Calculated properties

Calculations on LaCuO3 (space group R-3c) (temperature: 300) with Boltzmann equation in the hybrid HSE06 yield a mean width of the phonons, as a share of their frequency, at 300 K by the Boltzmann equation in HSE06 of 3.53 % and a share of the lattice thermal conductivity that is tunnelling between modes at 300 K by the Boltzmann equation in HSE06 of 14.23 %.
Calculations on the (02-21) surface of Li2Zr3N4 (space group R-3m) with r2SCAN yield a surface energy of 1.35 J/m2.
With r2SCAN, we obtain for the (10-12) Y2ZrN3 surface (space group P-3m1, trigonal) a surface energy of 1.27 J/m2.
Calculations on SrHfO3 (space group R-3c, rhombohedral) with r2SCAN, of the electrons alone, at long wavelengths yield a birefringence of 0.027 and a refractive index of 2.019.
Calculations on Al6TeO12 (space group C2/m, monoclinic) with HSE06 yield a formation energy of -2.67 eV/atom.
With r2SCAN, we obtain for ZrNF (space group P21/c, monoclinic) a density of 5.43 g/cm³, an energy above competing phases of -100 meV/atom and a cohesive energy of 6.62 eV/atom.
Calculations on MoRu3B4 (space group P-6m2, hexagonal) with r2SCAN yield a formation energy of -0.28 eV/atom.
Calculations on the (0001) MgAs2Br2 surface (space group R-3m, rhombohedral) with r2SCAN+rVV10 yield a surface energy of 0.11 J/m2.
With r2SCAN, we obtain for AlSb (space group F-43m) a lattice thermal conductivity along a at 300 K by the Boltzmann equation in r2SCAN of 61.35 W/(m K), a lattice thermal conductivity along b at 300 K by the Boltzmann equation in r2SCAN of 61.35 W/(m K), a lattice thermal conductivity along c at 300 K by the Boltzmann equation in r2SCAN of 61.35 W/(m K), a free path beyond which half of the heat is carried at 300 K by the Boltzmann equation in r2SCAN of 345.5 nm, a mean lattice thermal conductivity with one isotope of each element at 300 K by the Boltzmann equation in r2SCAN of 64.86 W/(m K) and a share of the heat-carrying phonons' scattering that is by four-phonon collisions at 300 K by the Boltzmann equation in r2SCAN of 23.8 %. In the lab, it shows a thermal conductivity of 56 W/(m K) (300 K) and a thermal conductivity of 60 W/(m K) (298 K, undoped).
With r2SCAN+rVV10, we obtain for the (10-1) PbSiF6 surface (space group C2/c, monoclinic) a surface energy of 0.37 J/m2.
Calculations on Na2BaTe (space group I4/mmm, tetragonal) with r2SCAN+rVV10 yield a bulk modulus of 15 GPa.
Calculations on AuSbTe (space group C2/c) (temperature: 600, bands: hse06, carriers: holes, doping: 19) with r2SCAN's bands fitted to HSE06's (with spin-orbit coupling) yield a band gap of the bands used, in HSE06 with spin-orbit coupling of 0.38 eV.
With HSE06, we obtain for ThTeSe2 (space group P21/m, monoclinic) a computed least direct gap of 1.11 eV and a computed band gap with spin-orbit coupling of 0.96 eV.
Calculations on ZnIn22SnO32 (space group R3m, rhombohedral) with r2SCAN+rVV10 yield a volume of 14.0 Å³/atom.
With r2SCAN, we obtain for TaNbWMo (space group F-43m, cubic) a bulk modulus of 241 GPa.
Calculations on CsTaF6 (space group R-3, rhombohedral) with r2SCAN yield a magnetic moment of 0.00 μB/atom.
Calculations on Cu2ZnGaSi2P3S3 (space group P2, monoclinic) with r2SCAN+rVV10 yield a magnetic moment of 0.00 μB/atom.
With r2SCAN, we obtain for the (111) BaCaIr4 surface (space group F-43m, cubic) a surface energy of 1.13 J/m2.
Calculations on SrHgB2O5 (space group P-1, triclinic) (gap: HSE06, wavelength: 589, thickness: 500) with r2SCAN with independent particles and HSE06's gap, where absorption reaches 1 per μm (remark: 0.75 eV above the gap) yield a photon energy at which absorption reaches 1 per μm of 4.78 eV.
With anisotropic Eliashberg theory in r2SCAN, we obtain for C14 Laves phase ScTc2 (space group P63/mmc) a superconducting temperature by anisotropic Eliashberg theory in r2SCAN of 19.6 K. Experimentally, it has a superconducting temperature of 10.9 K.
Calculations on W3Si2O13 (space group P1, triclinic) with r2SCAN+U yield a computed band gap of 2.50 eV.
With HSE06, we obtain for monoclinic InGaO3 (space group C2/m) a computed least direct gap of 3.47 eV and a computed band gap with spin-orbit coupling of 3.42 eV. In experiments on it, the band gap is 3.3 eV (β-Ga2O3 type, approximate).
With r2SCAN+U, we obtain for Hg2Ni3SbO8 (space group P43212) a density of 8.07 g/cm³ and an energy above competing phases of 27 meV/atom.
With r2SCAN, from the Fermi surface, we obtain for Sc3ZrN3 (space group I-43m, cubic) a mean plasma frequency of 1.97 eV.